DFT results

Calculations on La6Pb3O2 in I4/mmm with LDA yield a cell volume per atom of 28 A^3/atom.

Calculations on CsBrCl₂ in R3̄m, rhombohedral with evGW0@r²SCAN yield a calculated band gap of 5.6 eV.

With vdW-DF-cx, we obtain for antiperovskite Mg₃NBi a conduction-band effective mass of 0.21 m_e.

With SCAN+rVV10, we obtain for ZrPtSSe₃ in P3m1, trigonal a cell volume per atom of 23 A^3/atom.

With HSE06, we obtain for SiAs in I4mm, tetragonal (using the GeAs cell parameters) a calculated band gap of 0.0 eV. Experimentally, unstrained SiAs (C2/m) has a band gap of 1.45 eV (powder, diffuse reflectance).

With rMS-RPBEl, we obtain for δ-YH2 in Fm-3m a cell volume per atom of 12 A^3/atom. In the lab, it shows a volume of 12.02 Å³/atom (diffraction).

With PBEsol, we obtain for Sc₄N₂O₃ in C2/m, monoclinic a compression modulus of 154 GPa.

With PET-MAD-S 1.6 (machine-learned potential), we obtain for cubic Hf3N4 in I-43d (+1.5% uniaxial strain along [110]) (remark: without LO-TO splitting) a highest optical phonon frequency at Γ of 672 1/cm.

Calculations on Zr₂Ir₃In₂ in R3̄m, rhombohedral with LDA (remark: doubtful: it includes the strain energy of another functional's geometry) yield a ΔHf of -0.6 eV atom⁻¹.

Calculations on KSr₃Zn₂ in P4mm, tetragonal with HISS yield a calculated band gap of 0.0 eV.

With HSE06, we obtain for Sr₂CuAg in P4/mmm, tetragonal (remark: without LO-TO splitting) a highest optical phonon frequency at Γ of 113 1/cm.

Calculations on CaIn₂Te₄ in I4/m, tetragonal with M08-HX yield a calculated band gap of 3.9 eV.

With MACE-MPA-0 (machine-learned potential), we obtain for Li5AgCu4 in Cmmm (-2.25% uniaxial strain along [100]) (remark: without LO-TO splitting) a highest optical phonon frequency at Γ of 412 1/cm.

With r2SCAN, we obtain for Ti₆InGa in P6̄m2, hexagonal a D_calc of 5.725 g/cm^3, a nearest-neighbor distance averaged over all atoms of 2.866 angstrom, an a-axis length of 5.797 angstrom, a c-axis length of 4.701 angstrom and a mean bond length between the Ga site and its 12 nearest neighbours of 2.882 angstrom.

With TASK, we obtain for Cd4MgSe5 in I-4m2 a conduction-band effective mass of 0.18 m_e.

With HSE06, we obtain for FrLuTe₂ in P6₃/mmc, hexagonal a ΔHf of -1.5 eV atom⁻¹.

With r2SCAN, we obtain for CdSe in R3m, rhombohedral a calculated band gap of 1.1 eV. In the lab, CdSe (phase not stated) shows a band gap of 1.74 eV (direct, approximate).

With HSE06, we obtain for SrThBr6 in R-3 a lowest zone-centre optic mode frequency (negative when imaginary) of 35.56 1/cm.

Calculations on Ba2AuIn3 in Cm with r2SCAN yield a cell volume per atom of 31 A^3/atom.

With PBEsol, we obtain for Zr₅TaIr₂ in P4̄m2, tetragonal a ΔHf of -0.4 eV atom⁻¹.

Calculations on pyrite-type ZnO₂ (biaxially strained by -0.5% in the (110) plane) with r²SCAN+D4 yield a cell volume per atom of 10 A^3/atom.

Calculations on CdZn3Se4 in P-4m2 (+1.5% biaxial strain in the (110) plane) with PBEsol+U yield a cell volume per atom of 24 A^3/atom.

With rVV10, we obtain for TaMoS₃Se in P3m1, trigonal a lowest zone-centre optic mode frequency (negative when imaginary) of 22.17 1/cm.

Calculations on LaAuAl₅ in P4/mmm, tetragonal with vdW-DF yield a calculated band gap of 0.0 eV.

Calculations on CuGa₃P₂S₂ in P4̄m2, tetragonal with PBEsol yield a cell volume per atom of 19 A^3/atom.

With PET-MAD-S 1.6 (machine-learned potential), we obtain for V₅W₃ in Cmmm, orthorhombic a G_Hill of 59.99 GPa, a modulus of elasticity (Hill average) of 162.6 GPa, a Poisson's ratio νH in the Hill approximation of 0.355, a longitudinal acoustic velocity (polycrystalline average) of 4.793 km s⁻¹, a speed of sound (shear waves, polycrystal) of 2.272 km s⁻¹ and a Debye temperature from elastic constants of 312.8 K.

Calculations on Zn₂GeSiAs₄ in I4̄2m, tetragonal with MACE-MPA-0 (machine-learned potential) yield a compression modulus of 64 GPa.

Calculations on Sc3In2GaN6 in P3m1 (+2.25% shear strain between [1-100] and [0001]) with PBEsol yield a lowest zone-centre optic mode frequency (negative when imaginary) of 55.23 1/cm.

Calculations on delafossite AgAlO₂ in R3̄m, rhombohedral (biaxially strained by +1.6% in the (101̄0) plane) with r2SCAN yield a c-axis length of 18.68 angstrom, a D_calc of 6.143 g/cm^3, a nearest-neighbor distance averaged over all atoms of 1.970 angstrom, a shortest Ag–neighbor distance in the first coordination shell of 2.147 angstrom, a d_max from Ag to its first coordination shell of 2.147 angstrom and a (101̄0) out-of-plane strain of -0.765 %. Measurements on unstrained AgAlO2 (3-layer polytype, R-3m) find a = 2.887, c = 18.316 Å (powder XRD).

Calculations on SrCd₂Br₅Cl in Cm, monoclinic with PBEsol (remark: doubtful) yield a mh* (harmonic average over directions) of 2.846 m_e.

Calculations on Al₄PAs₃ in P3m1, trigonal (using the Ga₄PAs₃ cell parameters) with HSE06 yield a calculated direct gap Eg,dir of 2.632 eV.

With HISS, we obtain for Ge₂AlTaO₆ in Pmm2, orthorhombic a calculated direct gap Eg,dir of 3.984 eV and a mh* (harmonic average over directions) of 0.640 m_e.